Calculated properties

| Crystal | Space group | Case | Method | Result | measured |
|---|---|---|---|---|---|
| CuAlTe2 | I-42d | pH: 7 | a Pourbaix diagram (r²SCAN, with tabulated energies of ions and oxides) | ΔG_pbx (pH 7, 0 V) 0.72 eV atom⁻¹; mole fraction of constituent elements other than O and H leached or evolved as gas at 0 V, pH 7 0.0 %; volume ratio of oxygen-containing solid products to the parent phase at pH 7 and 0 V 0.4 | - |
| Pt₃P₂ (platinum phosphide) | Ibam | compare: mixture | PBEsol | V_0 (PBEsol) 15.21 Å³/atom; energy of formation ΔE_f (GGA-PBEsol) -0.444 eV atom⁻¹ | - |
| CsYS2 | R-3m | - | r²SCAN | net magnetization 0.0 μB per atom | - |
| UO₂Br₂ (uranyl bromide) | Cmce | - | r²SCAN+rVV10 | theoretical bandgap energy 1.9 eV | - |
| MoS2: monolayer MoS2 with 1 C and 1 H added, and 3 S removed, structure 54aade | - | - | PBEsol | relative energy (starting structure = 0) 0.09 eV | - |
| TlGaF₆ (thallium gallium fluoride) | R3̄ | (011̄2)-oriented surface | band alignment in G0W0 (on r²SCAN's bands) | G₀W₀ ionisation potential (IP) 12.90 eV; depth of the G0W0 conduction band minimum below the vacuum level at the most stable surface 6.74 eV | - |
| Co₂Ni₄Ge₃ (cobalt nickel germanide) | P6₃/mcm | - | r²SCAN | formation energy per atom -0.2 eV atom⁻¹ | - |
| LiSnS₂ (lithium tin sulfide) | P3̄m1 | (011̄1)-oriented surface | r²SCAN+rVV10 | surface energy 0.2 J/m² | - |
| LiYF₄ (lithium yttrium fluoride) | I4₁/a | - | r²SCAN | ρ_calc 4.00 g cm⁻³; decomposition energy (negative if stable) -10 meV atom⁻¹; cohesive energy per atom 5.59 eV atom⁻¹ | density 3.99 g/cm³ (scheelite, 300 K) |
| SrPtBe | P63/mmc | - | r²SCAN | net magnetization 0.0 μB per atom | - |
| LaAgO₂ (lanthanum silver oxide) | R3̄m | - | PET-OMat, on slabs that it relaxed and DFT didn't | ⟨γ⟩_Wulff (MLIP-only slab relaxation) 0.48 J/m²; fraction of the equilibrium crystal shape covered by its dominant {hkl} family, from slabs relaxed only with a machine-learning potential 89 %; flatness of the Wulff construction from ML-relaxed slabs without DFT relaxation 1; equilibrium crystal shape (ECS) elongation from MLIP-only slab relaxations 1.61; equilibrium morphology sphericity from slabs optimized solely with a machine learning force field 0.81 | - |
| W Σ5(210) grain boundary co-doped with B and C | - | - | PBE | excess energy per unit grain boundary area -2.33 J/m²; separation work 5.34 J/m²; grain boundary excess volume per unit area 0.717 Å | - |